When Co4CuAg5Al4 (space group P-1, no. 2) is calculated with r2SCAN (remark: doubtful: the cell and its end members may not have kept one structure), the mixing energy relative to Co2Ag3Al2 and Co2Cu3Al2 in the C2/m structure is 36.81 meV atom⁻¹. When Ca substituting for Pt in PtTe (space group R-3m) (3.85% Ca) is calculated with r2SCAN+SOC, the mean density of states in a window of roughly ±0.4 eV centred on EF is 0.465 states/eV per atom. We ran r2SCAN+D4 on LaCu2F6 (space group C2/m, no. 12) and found that its mean density of states in a window of roughly ±0.2 eV centred on EF is 0.326 states/eV per atom, its spin polarization near the Fermi level is -100 % and its highest spin moment of any atom is 0.433 μB. When a two-dimensional crystal of Mo2SSe2Te (space group C2/m, no. 12) (thickness of 2 layers) is calculated with PET-MAD-S 1.6+D3(BJ) (machine-learned potential), the cleavage energy is 0.46 J/m2. When a two-dimensional crystal of AgP2VS6 is calculated with r2SCAN+D3(BJ)-ATM (remark: not the ground state), the highest spin moment of any atom is 1.853 μB. We ran r2SCAN+rVV10 on a (001)-cut slab of GaBr2 (~10 Å thick) and found that its conduction band minimum below the vacuum level is 3.59 eV. When the (10-11) surface of BaZn2Sb2 (space group P-3m1, no. 164) (10.5 Å slab) is calculated with HSE06, the computed energy gap is 0.80 eV. We ran HSE06 on As substituting for Se (3-fold site) in GaSeS (space group P1) (12.5% As) and found that its computed largest energy gap near the Fermi level is 1.520 eV and its computed energy gap between occupied and unoccupied states is 0.000 eV. When Rh substituting for Fe in L12 Ni3Fe (space group Pm-3m) (1 in 8) is calculated with r2SCAN, the lattice constant a is 3.524 Å, the average distance from the impurity site to the 12 nearest atoms is 2.516 Å and the relative variation of the volume per atom is 0.900 %. We ran HSE06 on NaC (space group Immm, no. 71) and found that its lattice constant a is 4.151 Å, its lattice constant b is 5.396 Å, its c is 6.330 Å, its mass density is 1.640 g/cc, its mean nearest-neighbor separation is 1.920 Å and its minimum atomic pair distance r_min is 1.251 Å. As measured, NaC (Immm) has a = 4.189 Å (powder, diffraction, on the paper's own axes). As measured, NaC (tetragonal, I41/acd) has a density of 1.575 g/cm³. When the (10-10) surface of Fe2Co (space group P-3m1, no. 164) (13.7 Å slab) is calculated with PBEsol, the surface energy per unit area is 3.03 J/m2. When ZrNbTaAu2 (space group Cmcm, no. 63) is calculated with HSE12, the average volume per atom is 18.4 Å^3/atom.